DFT results

We ran hybrid DFT (HSE06) on the Ge2 Ir1 La1 Si1(100) surface (I4mm) (6.6 Å thick film) and found that its theoretical band gap is 0.0 eV.

We ran DFT (r2SCAN) on the point defect Fe_Mn (site 2 of 4) in ordered MnP0.25As0.75 (Pm) (1-in-16 replacement) (remark: doubtful) and found that its energy of substitution is 0.9 eV.

When Hf2NbMoC4 (R3m) is calculated with AM05, the density of states within about 0.2 eV of the Fermi energy is 0.325 states/eV per atom.

When the Ag2 Ge1 S3(010) surface (Cc) (12.1 Å thick film) is calculated with r2SCAN+D3(BJ)-ATM, the surface energy γ is 0.5 J/m2.

We ran hybrid DFT (HSE06) on Pt9CuZn2 (P4/mmm) and found that its density of states within about 0.4 eV of the Fermi energy is 0.609 states/eV per atom.

We ran PBE0@PBE on Se5 Te1 (C2) and found that its theoretical max. energy gap near EF is 1.483 eV and its theoretical energy of the lowest unoccupied state relative to the highest occupied state is 1.483 eV.

When the point defect Ru_Co (site 2 of 4) in Co7 Rh3 (P-6m2) (4.76% Ru doping) is calculated with r2SCAN-L, the density of states within about 0.4 eV of the Fermi energy is 1.061 states/eV per atom, the electron spin polarization in an energy window around EF is -30.24 %, the net μ_spin per cell is 41.63 μ_B and the maximum site-projected spin moment is 1.863 μ_B.

We ran rVV10 on a sheet of Sb3 Se4 (R-3m) (layer number N = 1) (remark: doubtful) and found that its work function φ is 4.7 eV.

We ran HISS on the point defect Re_Ga (6-fold site) in Ga2 Ge1 O5 (Pnnm) (1-in-8 replacement) (remark: doubtful: the cell isn't fully relaxed) and found that its theoretical max. energy gap near EF is 2.424 eV, its theoretical energy of the lowest unoccupied state relative to the highest occupied state is 1.728 eV, its net μ_spin per cell is 2 μ_B and its maximum site-projected spin moment is 1.254 μ_B.

When the point defect In_Ga (13-fold site) in Ba1 Ga4 Pd2 Pt1 (R-3m) (1-in-16 replacement) is calculated with hybrid DFT (HSE06), the energy of substitution is 0.2 eV.

When the point defect Al_Ni^{0} in Al1 Cu2 Ni1 (I-4m2) (32-site supercell) is calculated with rMS-RPBEl, the density of states within about 0.4 eV of the Fermi energy is 0.395 states/eV per atom.

When Ba3 Sn1 Te4 (Pmm2) is calculated with hybrid DFT (HSE06), the average volume per atom is 42 Å³ per atom.

When La2BiSn3O6Br3 (Cm) is calculated with hybrid DFT (HSE06), the average distance between La and its 4 nearest neighbours is 2.395 Å and the average distance between Bi and its 4 nearest neighbours is 2.246 Å.

We ran DFT (r2SCAN) on the point defect Zn_Ga (3-fold site) in Ba2 Ga5 In1 Sr3 (P-6m2) (1-in-20 replacement) and found that its density of states within about 0.4 eV of the Fermi energy is 0.539 states/eV per atom.

When the In3 La2 Rh2(100) surface (C2/m) (4.7 Å thick film) is calculated with DFT (r2SCAN), the density of states within about 0.2 eV of the Fermi energy is 0.742 states/eV per atom.

When Ce substituting for Nb (4-fold site) in γ-Nb4N3 (I4/mmm) (5% Ce) is calculated with hybrid DFT (HSE06), the density of states within about 0.4 eV of the Fermi energy is 0.349 states/eV per atom.

We ran r2SCAN+D3(BJ) on Hf3 S1 Se3 Te2 (Cm) and found that its average volume per atom is 27 Å³ per atom.

When Cr1 Nb1 Ta1 Ti1 W4 (Cm) is calculated with DFT (r2SCAN), the density of states within about 0.4 eV of the Fermi energy is 0.840 states/eV per atom and the TaNb2W4Cr–TaTi2W4Cr mixing energy (R-3m endmembers as reference) is -2.060 meV/atom.

When Cu1 Ga1 Hg2 S3 Te1 (Cm) is calculated with TM (remark: doubtful: it includes the strain energy of another functional's geometry), the CuHg2GaS4–CuHg2GaTe4 mixing energy (I-42m endmembers as reference) is 17.48 meV/atom.

When the Ca1 Ge2 Rh2(100) surface (I4/mmm) (8.2 Å thick film) is calculated with r2SCAN-L, the density of states within about 0.2 eV of the Fermi energy is 0.419 states/eV per atom.

When the (110) face of FeSi (iron monosilicide) (Pm-3m) (9.7 Å thick film) is calculated with DFT (PBEsol), the density of states within about 0.2 eV of the Fermi energy is 0.577 states/eV per atom.

We ran vdW-DF-C09 on the point defect V_Rb^{0} (16-fold site) in Hg19 Rb5 (I4/m) (supercell of 24 atoms, under rubidium-rich conditions) (remark: doubtful: it includes the strain energy of another functional's geometry) and found that its defect formation enthalpy ΔHf is 3.0 eV.

We ran DFT (r2SCAN) on As1 Ca2 H1 (P4/nmm) and found that its harmonic mean of the directional hole effective masses is 0.580 m_e.

When a sheet of VPO5 (vanadyl phosphate) (P4/nmm) (layer number N = 1) is calculated with DFT-LDA, the harmonic mean of the directional hole effective masses is 1.531 m_e.

We ran hybrid DFT (HSE06) on the (100) surface of InGa5N6 (C2) (4.9 Å film) and found that its theoretical direct gap Eg,dir is 2.359 eV.

When the Cu2 Ni1 Rh1(010) surface (C2/m) (6.4 Å thick film) is calculated with DFT (PBEsol), the density of states within about 0.2 eV of the Fermi energy is 1.272 states/eV per atom, the electron spin polarization in an energy window around EF is -39.78 % and the maximum site-projected spin moment is 0.719 μ_B.

When the Se1 Sn3 Te2(11-20) surface (P-3m1) (8.7 Å thick film) is calculated with hybrid DFT (HSE06), the EA is 3.7 eV.

We ran DFT (PBEsol) on the Al2 C2 La1(10-11) surface (P-3m1) (8.2 Å thick film) and found that its surface energy γ is 1.4 J/m2.

When SrIn2Ge2O8 (P-3) is calculated with DFT (PBEsol), the bulk elastic modulus is 79 GPa.

When LiAg3Cl4 (I-42m) is calculated with DFT (PBEsol), the average volume per atom is 24 Å³ per atom.

We ran DFT (r2SCAN) on the (11-20) face of CdS (cadmium sulfide) (R3m) (4.1 Å thick film) and found that its theoretical direct gap Eg,dir is 2.695 eV. As measured, bulk CdS (P63mc) has a band gap of 2.42 eV.

We ran sX-LDA on the Au1 Rb1 S2 Se1(100) surface (C2/c) (12.1 Å thick film) and found that its theoretical band gap is 2.0 eV.